Computed values

K3LiI4 in Pm-3m
functional: PBEsol
heat of formation: -1.49 eV per atom

SnSi3 in P3m1
functional: PBEsol
volume per atom: 23.2 Å3/atom

Li2O in Fm-3m, at 6 GPa
functional: PET-MAD-S 1.6 (machine-learned potential)
volume per atom: 7.5 Å3/atom
expt.: Li2O (Fm-3m) at ambient pressure: volume = 8.19 Å³/atom (diffraction)

Hf₂TiZrN₄ (hafnium titanium zirconium nitride) in I4̄m2
functional: RPBE
volume per atom: 11.6 Å3/atom

intermetallic TaNbMo in I4mm
functional: r2SCAN
ρab (phonon-limited, 300 K): 9.748 μΩ cm
e-ph resistivity at 300 K (I ∥ c): 16.69 μΩ cm
EPC constant λ: 0.528
electron mean free path λ (300 K): 7.046 nm

hcp titanium, -3.6% (0001) biaxial strain
functional: LDA
volume per atom: 15.5 Å3/atom
expt.: unstrained Ti (P63/mmc): volume = 17.66 Å³/atom (diffraction)

rock-salt strontium oxide, +0.75% (001) biaxial strain
functional: PBEsol
remark: doubtful
electron band mass: 0.51 mₑ
expt.: unstrained SrO (Fm-3m): electron mass = 0.77 m_e (polaron, Hall mobility)

TaMoN₂ (tantalum molybdenum nitride) in P6̄m2
functional: PBE
DOS near EF (about ±0.2 eV): 0.445 states/eV per atom
average band velocity magnitude at EF: 4.883 10⁵ m/s

CoAl in Pm-3m, on the lattice of IrAl
functional: r2SCAN
DOS near EF (about ±0.2 eV): 0.579 states/eV per atom
average band velocity magnitude at EF: 4.487 10⁵ m/s
spin polarization near the Fermi level: 22.47 %
largest on-site spin moment: 0.638 μB
isotropically averaged Drude plasma energy: 5.246 eV
direction-averaged ρλ: 9.450 10⁻¹⁶ Ω m²

CuAu-ordered Ga2PAs in P-4m2, +2.25% biaxial strain in the (001) plane
functional: PBEsol
lattice constant a: 4.011 angstrom
cell length c: 5.429 angstrom
volumetric mass density: 4.664 g/cm³
average nearest-neighbor distance ⟨dNN⟩: 2.408 angstrom
shortest bond length from Ga to its first coordination sphere: 2.394 angstrom
longest Ga–neighbour distance in the first coordination sphere: 2.450 angstrom

ZnLa in Pm-3m
functional: r2SCAN
single-crystal elastic constant C44: 36.86 GPa
isotropically averaged Drude plasma energy: 4.752 eV
direction-averaged ρλ: 12.11 10⁻¹⁶ Ω m²
ν_VRH: 0.265
longitudinal wave velocity of the polycrystalline aggregate: 3.648 km/s
transverse sound velocity vt of the polycrystalline aggregate: 2.064 km/s

tetragonal magnesium fluoride
functional: PBE+D3(BJ)
orientationally averaged effective hole mass (harmonic average): 2.821 mₑ

hafnium in Fm3̄m
functional: SCAN
theoretical bandgap energy: 0.00 eV
expt.: Hf (P63/mmc): band gap = 0 eV (a metal, no gap)

B2 ScZn in Pm-3m
functional: LDA
volume per atom: 17.2 Å3/atom
expt.: volume = 18.80 Å³/atom (diffraction)

B2 HfRu in Pm-3m
functional: PBEsol
bulk resistivity at room temperature: 5.5 μΩ cm

InAlP₂ (indium aluminum phosphide) in P3m1
functional: GFN1-xTB (tight binding)
volume per atom: 23.8 Å3/atom